First-principles data

Na2HgSiS2Se2 [Fmm2] by GGA-PBEsol (remark: doubtful) -> static k value 11
Nb5TaNa2O16 [P1] by GGA-PBEsol (remark: doubtful: the cell isn't fully relaxed) -> static k value 26
BaSrI2Br2 [Pmn21] by r²SCAN -> static k value 11
chalcopyrite CuAlS2 [I-42d], +3% uniaxial strain along [001], other dimensions held by GGA-PBEsol -> static k value 9; vs lab value: unstrained CuAlS2 (I-42d): static permittivity 7.78 (average over crystal directions)
LuSrBaAsO6 [F-43m] by GGA-PBEsol -> static k value 25
Au2RbKCs2P2 [Pm] by r²SCAN (remark: doubtful) -> static k value 13
AcLaLi4K2As4 [C2/m], (001) biaxial strain, ε∥ = +1%, ε⊥ = 0 by GGA-PBEsol (remark: doubtful) -> static k value 21
ScBiSbInO6 [R3], 2 GPa by GGA-PBEsol -> static k value 27
cubic ScF3 by GGA-PBEsol -> static k value 8
Ti2Mg2SrO7 [Imm2], -3% uniaxial deformation along [100] by r²SCAN -> static k value 46
SrRbCO3F [P-6m2], biaxially strained by +2% in the (10-10) plane by GGA-PBEsol -> static k value 8
Li2SnGeSe3S [Cm], -0.8% biaxial strain in the (100) plane by GGA-PBEsol -> static k value 29
15R-ZnS, biaxially strained by -0.8% in the (0001) plane by r²SCAN -> static k value 8; vs lab value: unstrained ZnS (β, F-43m): static permittivity 8.6 (300 K)
Cd2YPO6 [R-3] by GGA-PBEsol -> static k value 32
Al5P2AsN2 [I-4m2] by r2SCAN+D4 -> static k value 11
Zn2CaTeO6 [R3] by r²SCAN -> static k value 16